Simulation summary

Calculations on tetragonal FeIn2O4 [No. 141] with r2SCAN+U yield a maximum on-site magnetic moment of 3.41 Bohr magnetons, a μ_0M_s of 0.00 T and a lowest energy among non-FM spin configurations, referenced to FM of -6 meV per magnetic atom.

Calculations on monoclinic LiCuFeF6 [No. 7] with DFT (r2SCAN) (remark: the magnetic order is undecided) yield a maximum on-site magnetic moment of 3.96 Bohr magnetons, a μ_0M_s of 0.47 T and a lowest energy among non-FM spin configurations, referenced to FM of 1 meV per magnetic atom.

Calculations on monoclinic Ni2F7 [No. 8] with r2SCAN+U (remark: the magnetic order is undecided) yield a maximum on-site magnetic moment of 2.01 Bohr magnetons, a μ_0M_s of 0.32 T and a lowest energy among non-FM spin configurations, referenced to FM of 1 meV per magnetic atom.

With DFT (PBE), we obtain for cubic VF2 [No. 205] a maximum on-site magnetic moment of 2.24 Bohr magnetons, a μ_0M_s of 0.00 T and a lowest energy among non-FM spin configurations, referenced to FM of -4 meV per magnetic atom.

Calculations on monoclinic KAgPO4 [No. 15] with DFT (r2SCAN) yield a maximum on-site magnetic moment of 0.46 Bohr magnetons, a μ_0M_s of 0.00 T and a lowest energy among non-FM spin configurations, referenced to FM of -10 meV per magnetic atom.

Calculations on triclinic CrWI2Cl4 [No. 2] with DFT (r2SCAN) yield a maximum on-site magnetic moment of 2.59 Bohr magnetons, a μ_0M_s of 0.00 T and a lowest energy among non-FM spin configurations, referenced to FM of -176 meV per magnetic atom.

Calculations on monoclinic Mn(SO4)(OH) [No. 15] with PBE+U yield a maximum on-site magnetic moment of 3.42 Bohr magnetons, a μ_0M_s of 0.00 T and a lowest energy among non-FM spin configurations, referenced to FM of -5 meV per magnetic atom.

Calculations on tetragonal Li2Mn(NH2)N [No. 113] with r2SCAN+rVV10 yield a maximum on-site magnetic moment of 3.36 Bohr magnetons, a μ_0M_s of 0.00 T and a lowest energy among non-FM spin configurations, referenced to FM of -768 meV per magnetic atom.

Measurements on BaCoO3 (hexagonal, chains of face-sharing CoO6 octahedra, P63/mmc) find an ordered moment of 0.53 μB (for Co, neutron powder diffraction). Calculations on rhombohedral BaCoO3 [No. 166] with DFT (r2SCAN) yield a maximum on-site magnetic moment of 0.72 Bohr magnetons, a μ_0M_s of 0.19 T, an unsigned degree of spin polarisation at EF of 100 % and a lowest energy among non-FM spin configurations, referenced to FM of 7 meV per magnetic atom.

With DFT (PBE), we obtain for tetragonal YCo2As2 [No. 139] a maximum on-site magnetic moment of 0.75 Bohr magnetons, a μ_0M_s of 0.22 T, an unsigned degree of spin polarisation at EF of 1 % and a lowest energy among non-FM spin configurations, referenced to FM of 3 meV per magnetic atom.

With DFT (r2SCAN), we obtain for cubic CeNi4Tl [No. 216] (remark: the magnetic order is undecided) a maximum on-site magnetic moment of 0.17 Bohr magnetons, a μ_0M_s of 0.06 T, an unsigned degree of spin polarisation at EF of 4 % and a lowest energy among non-FM spin configurations, referenced to FM of 1 meV per magnetic atom.

With DFT (r2SCAN), we obtain for hexagonal Laves phase VBe2 a maximum on-site magnetic moment of 0.71 Bohr magnetons, a μ_0M_s of 0.00 T, an unsigned degree of spin polarisation at EF of 0.0 % and a lowest energy among non-FM spin configurations, referenced to FM of 0.0 meV per magnetic atom.

With r2SCAN+rVV10, we obtain for triclinic NiFeO2F [No. 2] a maximum on-site magnetic moment of 3.71 Bohr magnetons, a μ_0M_s of 0.68 T and a lowest energy among non-FM spin configurations, referenced to FM of -169 meV per magnetic atom.

Calculations on rhombohedral Mn2ScTaO6 [No. 146] with DFT (r2SCAN) yield a maximum on-site magnetic moment of 4.11 Bohr magnetons, a μ_0M_s of 0.00 T and a lowest energy among non-FM spin configurations, referenced to FM of -42 meV per magnetic atom.

With r2SCAN+rVV10, we obtain for tetragonal RbCrI2F2 [No. 123] a maximum on-site magnetic moment of 2.48 Bohr magnetons, a μ_0M_s of 0.00 T and a lowest energy among non-FM spin configurations, referenced to FM of -27 meV per magnetic atom.

Calculations on CrGe2O6 [Pmn21] with r2SCAN+U (remark: the magnetic order is undecided) yield a maximum on-site magnetic moment of 1.89 Bohr magnetons, a μ_0M_s of 0.28 T, an unsigned degree of spin polarisation at EF of 100 % and a lowest energy among non-FM spin configurations, referenced to FM of 0.0 meV per magnetic atom.

Calculations on NaV2O5 [Pmmn] with DFT (r2SCAN) yield a maximum on-site magnetic moment of 0.36 Bohr magnetons, a μ_0M_s of 0.00 T and a lowest energy among non-FM spin configurations, referenced to FM of -12 meV per magnetic atom.

With r2SCAN+U, we obtain for orthorhombic Mn4NF5 [No. 65] a maximum on-site magnetic moment of 4.25 Bohr magnetons, a μ_0M_s of 0.00 T and a lowest energy among non-FM spin configurations, referenced to FM of -70 meV per magnetic atom.

As measured, KCrSe2 (R-3m) has a saturation moment per atom of 0.6825 μB (in a saturating field, 2 K, vibrating-sample magnetometry). Calculations on KCrSe2 [R3m] with DFT (r2SCAN) (remark: the magnetic order is undecided) yield a maximum on-site magnetic moment of 3.00 Bohr magnetons, a μ_0M_s of 0.37 T and a lowest energy among non-FM spin configurations, referenced to FM of 0.0 meV per magnetic atom.

With DFT (PBE), we obtain for GdMg7 [Cmcm] a maximum on-site magnetic moment of 7.18 Bohr magnetons, a μ_0M_s of 0.00 T, an unsigned degree of spin polarisation at EF of 0.0 % and a lowest energy among non-FM spin configurations, referenced to FM of -8 meV per magnetic atom.

Calculations on Pr6Fe13Sb [I4/mcm] with DFT (r2SCAN) (remark: 4f moments left out) yield a maximum on-site magnetic moment of 2.93 Bohr magnetons, a μ_0M_s of 0.00 T, an unsigned degree of spin polarisation at EF of 0.0 % and a lowest energy among non-FM spin configurations, referenced to FM of -5 meV per magnetic atom.

Calculations on EuO(OH) [R3m] with r2SCAN+rVV10 (remark: the magnetic order is undecided) yield a maximum on-site magnetic moment of 5.95 Bohr magnetons, a μ_0M_s of 1.31 T and a lowest energy among non-FM spin configurations, referenced to FM of 1 meV per magnetic atom.

Calculations on monoclinic Al3VO6 [No. 5] with r2SCAN+U yield a maximum on-site magnetic moment of 1.49 Bohr magnetons, a μ_0M_s of 0.00 T and a lowest energy among non-FM spin configurations, referenced to FM of -41 meV per magnetic atom.

With DFT (r2SCAN), we obtain for LiMgPdSn-type VFeCoAl a maximum on-site magnetic moment of 1.51 Bohr magnetons, a μ_0M_s of 0.00 T, an unsigned degree of spin polarisation at EF of 0.0 % and a lowest energy among non-FM spin configurations, referenced to FM of -77 meV per magnetic atom.